Simulation summary

rhombohedral NiW (space group R-3m); PBE; computed bandgap: 0.00 eV
hexagonal Ca5As3H (space group P6_3/mcm); B3LYP; computed bandgap: 1.55 eV
cubic BaTiO3; HSE06; computed bandgap: 3.14 eV; vs experiment: band gap 3.41 eV (thermal gap from high-temperature equilibrium conductivity (above 600 C), conductivity minimum vs PO2)
GeSb2SeTe3 (space group Imm2); HSEsol; computed bandgap: 0.00 eV
SiGe (space group C2/m), -1.5% biaxial strain in the (100) plane; GLLB-SC; computed bandgap: 0.64 eV; vs experiment: Si0.5Ge0.5 (alloy, amorphous): optical gap 1.45 eV (film, hydrogenated a-Si,Ge:H, about 50 at.% Ge, glow discharge, Tauc plot)
hexagonal BiBr3 (space group P6_322); r2SCAN+D3(BJ); computed bandgap: 2.29 eV
cubic K2GaBO4 (space group F-43m); WC; computed bandgap: 3.45 eV
alpha-LiGaO2, uniaxial strain ∥ [11-20]: -1.2%; PBEsol; computed bandgap: 4.03 eV; vs experiment: unstrained LiGaO2 (Pna21): band gap 5.6 eV (powder, optical band gap)
rutile ZnF2, +1.6% axial strain along [100] at fixed cross-section; mBJ; computed bandgap: 6.60 eV; vs experiment: unstrained ZnF2 (P42/mnm): band gap 7.0 eV
rhombohedral SnSi11 (space group R3), +3% isotropic strain within the (0001) plane; RPBE; computed bandgap: 0.38 eV
monoclinic SnMoS2Se2 (space group Cm); HSEsol; computed bandgap: 0.00 eV
Ge2SiC (space group P-6m2); HSE06; computed bandgap: 0.00 eV
rhombohedral CdB2ZrO6 (space group R-3), (0001)-plane biaxial strain: +2%, cell clamped out of plane; rVV10; computed bandgap: 3.31 eV
cubic LiPdGa2 (space group Fm-3m), (001)-plane biaxial strain: +2.4%, cell clamped out of plane; AM05; computed bandgap: 0.00 eV
MgZnO2 (space group P3m1); HSE06; computed bandgap: 3.36 eV; vs experiment: Mg0.5Zn0.5O (alloy): band gap 4.5 eV (film)
HfZrCN (space group P-6m2), -2% biaxial strain in the (0001) plane; PBEsol; computed bandgap: 0.00 eV
trigonal WMoS3Se (space group P3m1); PBE+D3(BJ); computed bandgap: 0.73 eV
monoclinic Sc2InAl2N5 (space group C2/m); revPBE; computed bandgap: 1.25 eV
monoclinic TaNbO5 (space group Pm); HSE06@PBE; computed bandgap: 3.60 eV
tetragonal InPS4 (space group I-4), at a pressure of 1 GPa; r2SCAN; computed bandgap: 2.74 eV; vs experiment: InPS4 (I-4) at ambient pressure: band gap 3.44 eV
HgPb (space group P-6m2); revTPSS; computed bandgap: 0.00 eV
trigonal GaBN2 (space group P3m1), +0.8% isotropic strain within the (0001) plane; r2SCAN; computed bandgap: 3.49 eV
rhombohedral AlBO3 (space group R-3c), fixed ScBO3 cell; PBEsol; computed bandgap: 3.78 eV
tetragonal ordered HgSe0.5Te0.5 (space group P-4m2); HSEsol; computed bandgap: 0.00 eV